First-principles data

Formula & Symmetry & System & experiment & Method & Remark & Calculated band-gap energy [eV] \\
\hline
SnSi5 & Imm2 & - & - & DFT (PBEsol) & - & 0.23 \\
Pt2Ni2SiGe3 & Pm & biaxially strained by +3% in the (010) plane & - & WC & - & 0.00 \\
Ta2NbCo9 & P-3m1 & - & - & TPSS & - & 0.00 \\
MgLaAlO4 & I4mm & - & - & DFT (PBEsol) & - & 2.37 \\
MoSTe & - & 2D slab & - & r2SCAN+D3(BJ)-ATM & - & 0.24 \\
BiVO4 & P-4m2 & at 5 GPa & - & rev-vdW-DF2 & - & 0.00 \\
Pb4SSeTe2 & P2/m & - & - & LAK & - & 1.14 \\
BiIn3PAs3 & Amm2 & keeping the TlIn3PAs3 lattice & - & DFT-LDA & - & 0.00 \\
Gd2BiO2 & I4/mmm & - & - & DFT (PBEsol) & - & 0.00 \\
InGaAlP3 & P3m1 & +3.6% shear strain between [1-100] and [0001] & - & PW91 & - & 0.92 \\
TiNi2Ag & Fm-3m & - & - & DFT (PBE) & - & 0.00 \\
zinc-blende BP & F-43m & +1.6% biaxial strain in the (001) plane & unstrained BP (zincblende, F-43m): band gap = 2.1 eV (300 K) & GW (G0W0 from PBE) & - & 1.69 \\
PbGeSe2 & P4mm & - & - & HSEsol & - & 0.47 \\
Sr2Hf2Pb2Bi & Cc & applied [001]–[010] shear of +4.5% & - & DFT (PBE) & - & 0.00 \\
BiSbTe3 & R3m & - & - & r2SCAN+D3(BJ) & - & 0.24 \\
ReSTe & P63mc & keeping the WSTe lattice & - & SCAN & - & 0.00 \\
RhNiAl2 & P4/mmm & -3.6% biaxial strain in the (001) plane & - & DFT (PBE) & - & 0.00 \\
Ta3NbC4 & Pm-3m & ε_biax = +2.4% in the (001) plane, all other strains zero & - & DFT (PBE) & - & 0.00 \\
3R-MoSe2 & - & biaxially strained by -2% in the (0001) plane & MoSe2 (R3m): optical gap = 1.54 eV (nanostructure, 1 layer, photoluminescence) & GW (G0W0 from PBE) & - & 1.12 \\
GaAs & - & 2D slab & - & DFT (r2SCAN) & - & 0.64 \\
Cs2LiAlI6 & P4/mmm & - & - & DFT (PBEsol) & doubtful: the gap is so narrow that the bands may be crossed or inverted & 0.07 \\
In7P5As2 & R3m & - & - & LAK & - & 1.10 \\
CuBSi & P63/mmc & - & - & DFT-LDA & - & 0.00 \\
SiSn & F-43m & - & - & DFT (r2SCAN) & - & 0.69 \\